DFT results

With PBEsol, we obtain for GaInNAs (space group R3m, no. 160) (-2% isotropic strain within the (11-20) plane) an ε_⊥ (normal to the (11-20) plane) of 3.059 %. With PET-OMat-S (machine-learned potential), we obtain for Sn3SiO8 (space group P2, no. 3) (+1% [100] uniaxial strain) a volume of 11 Å³/atom. With MACE-MPA-0 (machine-learned potential), we obtain for wurtzite CdS (space group P6_3mc, no. 186) (+1% isotropic strain within the (0001) plane) a volume of 27 Å³/atom. In experiments on unstrained CdS (P63mc), the volume is 25.12 Å³/atom (diffraction). With WC, we obtain for MnTe (space group P6_3/mmc, no. 194) (under biaxial strain of +3% in the (11-20) plane, other dimensions fixed) a total magnetic moment per atom of 0.0 μB/atom. With AM05, we obtain for layered CoLiO2 (space group R-3m, no. 166) (-1.5% isotropic strain within the (11-20) plane) a strain energy E_s of 4.074 meV per atom and a mean biaxial stress (tension positive) of -5.090 GPa. Calculations on NiPd3Ge2Si2 (space group Pm, no. 6) with AM05 yield a volume of 15 Å³/atom. Calculations on CdZn4Se5 (space group I-4m2) (-3% uniaxial strain along [001]) with PBE yield an average transverse strain of 1.168 %. Calculations on ZnCa3F8 (space group Cmmm, no. 65) (-1.2% isotropic strain within the (100) plane) with PBEsol yield a longest Ca–neighbour distance in the first coordination sphere of 2.257 angstrom and an ε_⊥ (normal to the (100) plane) of 0.650 %. With PBE, we obtain for BiNaS2 (space group R-3m, no. 166) (-1.5% isotropic strain within the (0001) plane) (remark: without LO-TO splitting) a maximum zone-center phonon frequency (no LO-TO splitting) of 254 cm-1. Calculations on Si7C3 (space group R3m) with PBE yield a cell parameter a of 3.256 angstrom, a cell parameter along the c axis of 44.09 angstrom, a ρ of 2.863 g/cm3, a ⟨d_NN⟩ of 1.988 angstrom, a minimum first-shell coordination distance d_min of C of 1.895 angstrom and a longest C–neighbour distance in the first coordination sphere of 1.972 angstrom. With r2SCAN, we obtain for Ru2VTa (space group P4/mmm, no. 123) (-0.75% isotropic strain within the (001) plane) a volume of 15 Å³/atom. Calculations on TiZrSn2O6 (space group Pmm2, no. 25) (+3% axial strain along [010] at fixed cross-section) with rev-vdW-DF2 (remark: doubtful) yield an effective mass of electrons of 0.55 m_e. With LDA, we obtain for BN (space group P-6m2) (+2% biaxial strain in the (0001) plane, other dimensions held) (remark: without LO-TO splitting) a maximum zone-center phonon frequency (no LO-TO splitting) of 1289 cm-1. As measured, unstrained BN (hexagonal, AA' stacking, P63/mmc) has a highest zone-centre phonon of 1367 cm⁻¹ (infrared spectroscopy). With r2SCAN, we obtain for AlB2As3 (space group P-3m1, no. 164) (under 4.5 GPa) a N(E) within ~0.4 eV of E_F of 0.317 states/eV per atom. With r²SCAN+D3(BJ), we obtain for tetragonal BiOI (space group P4/nmm) a computed band gap of 1.9 eV. In the lab, it shows a band gap of 1.89 eV (matlockite (PbFCl type), single crystal, indirect). Calculations on Ga6N5P (space group P3m1, no. 156) with PBEsol (remark: without LO-TO splitting) yield a maximum zone-center phonon frequency (no LO-TO splitting) of 660 cm-1. Calculations on Cu (space group Fm-3m) with BLYP yield a N(E) within ~0.2 eV of E_F of 0.294 states/eV per atom, an average Fermi velocity of 11.46 10⁵ m/s, an intraband plasma frequency ω_p (isotropic average) of 9.076 eV and a direction-averaged resistivity scaling figure of merit (ρ_0λ) of 6.910 10⁻¹⁶ Ω m². In the lab, it shows a plasma energy of 9 eV (approximate, Drude plasma energy). Calculations on Ga7Te10 (space group R32, no. 155) (under 2 GPa) with r2SCAN yield a volume of 30 Å³/atom. In the lab, Ga7Te10 (R32) at ambient pressure shows a volume of 31.10 Å³/atom (diffraction). Calculations on PbMg2 (space group Fm-3m, no. 225) (+1.5% [001] uniaxial strain) with EAM (force field) yield a lowest optical phonon frequency at Γ (imaginary shown as negative) of 154.8 cm-1. With PBE, we obtain for SnCaO2Se (space group Amm2, no. 38) (under 10 GPa) (remark: doubtful) a volume of 16 Å³/atom. Calculations on Sc2AlLaO6 (space group P-3m1, no. 164) with SevenNet-0 (machine-learned potential) yield a volume of 13 Å³/atom. Calculations on Fe2Tl (space group Cmmm) with PBEsol (remark: not the ground state) yield a computed band gap of 0.0 eV. With MACE-MPA-0 (machine-learned potential), we obtain for Mg5S3SeTe (space group Imm2, no. 44) a lowest optical phonon frequency at Γ (imaginary shown as negative) of 47.41 cm-1. With PBEsol, we obtain for AuAg2Bi2 (space group Cmce) (+2.4% biaxial strain in the (100) plane) a computed band gap of 0.0 eV.